Computed values

[r²SCAN+D3(BJ)] hcp Cd: atomic volume = 21.4 Å³ per atom [expt.: volume = 21.59 Å³/atom (diffraction)]
[PBE+U] Re2MnSr4O12 (R3m): lattice parameter along the a axis = 5.697 Å, unit-cell parameter c = 28.30 Å
[DFT (PBEsol)] Mo2W3Si10 (C2/m), uniaxial strain ∥ [001]: -1%: N(E) within ~0.4 eV of E_F = 0.123 states/eV per atom, energy relative to the unstrained structure = 1.840 meV per atom, σ_uniaxial (tensile > 0) = -4.311 GPa
[CHGNet 0.3.0 (machine-learned potential)] AuCu3-type YSn3 (Pm-3m), -3.6% uniaxial strain along [111]: atomic volume = 26.4 Å³ per atom
[DFT (PBEsol)] Ga6As5Sb (Cm): atomic volume = 23.6 Å³ per atom
[DFT (PBEsol)] Ga3AlInSb5 (Pm), uniaxial strain ∥ [001]: +1%: calculated band gap = 0.00 eV
[MACE-MPA-0 (machine-learned potential)] Mo3FeN4 (P2/m), +1.5% uniaxial strain along [010]: atomic volume = 9.6 Å³ per atom
[DFT (PBEsol)] Zr3NbO8 (P-4m2), under biaxial strain of -1% in the (001) plane: atomic volume = 10.7 Å³ per atom
[PBEsol+D3] B4 MgSe: electron effective mass m* = 0.19 m_e
[PET-MAD-S 1.6+D3(BJ) (machine-learned potential)] Ga4PAs2Sb (Cm): lowest optical phonon frequency at Γ (imaginary shown as negative) = 57.62 cm-1
[DFT (PBEsol)] MnCaF4 (I4/mcm) (remark: doubtful): directionally averaged hole effective mass (harmonic mean) = 5.024 m_e
[GLLB-SC] Cs2AgYCl6 (Fm-3m): directionally averaged hole effective mass (harmonic mean) = 0.890 m_e
[LDA+SOC] 1T-PtTe2: N(E) within ~0.2 eV of E_F = 0.453 states/eV per atom, mean Fermi velocity ⟨v_F⟩ = 5.760 10⁵ m/s
[DFT (PBEsol)] Gd2SeTe (R-3m): calculated band gap = 0.00 eV
[SevenNet-l3i5 (machine-learned potential)] MnNiP2 (P-3m1): atomic volume = 12.5 Å³ per atom
[SCAN] Ni3Cu3Sn2 (Pmm2): N(E) within ~0.2 eV of E_F = 0.524 states/eV per atom